Calculated properties

Task: estimate the PET-OMAD-S (machine-learned potential) result for palladium (P = 2 GPa).
Answer: bulk modulus 215 GPa
Experimentally, Pd (fcc, Fm-3m) at ambient pressure has a bulk modulus of 189 GPa.

Q: What does DFT (LDA) give for tetragonal ordered PbMo0.5W0.5O4 [No. 82]?
A: The bulk modulus is 85 GPa.

Task: estimate the DFT-PBE result for rock-salt RbCl [Fm-3m].
Answer: bulk modulus 14 GPa
Experimentally, it has a bulk modulus of 15.6 GPa (NaCl structure, 298 K, adiabatic).

Task: estimate the DFT-PBEsol result for WZ aluminum arsenide.
Answer: bulk modulus 72 GPa
Measurements on AlAs (zincblende, F-43m) find a bulk modulus of 77 GPa.

Q: What does PET-OMAD-S (machine-learned potential) give for tetragonal ordered ScSe0.5S0.5 [No. 123]?
A: The bulk modulus is 95 GPa.

Task: estimate the DFT-PBEsol result for AuCu3-type YSn3 [Pm-3m].
Answer: bulk modulus 65 GPa

Q: What does vdW-DF-C09 give for rhombohedral InBPSb [No. 160]?
A: The bulk modulus is 74 GPa.

Q: What does PET-OMAD-S (machine-learned potential) give for zinc-blende CdSe [F-43m]?
A: The bulk modulus is 51 GPa.
In the lab, CdSe (wurtzite, P63mc) shows a bulk modulus of 53 GPa.

Task: estimate the DFT-PBEsol result for trigonal BeCdSSe [No. 156] (-0.75% equibiaxial strain in (0001)).
Answer: bulk modulus 65 GPa

Q: What does PET-MAD-S 1.6 (machine-learned potential) give for TiTaNb2 [Fm-3m]?
A: The bulk modulus is 125 GPa.

Q: What does DFT-PBEsol give for tetragonal BAlP2 [No. 115]?
A: The bulk modulus is 116 GPa.

Q: What does DFT (LDA) give for TaMo [Pm-3m]?
A: The bulk modulus is 257 GPa.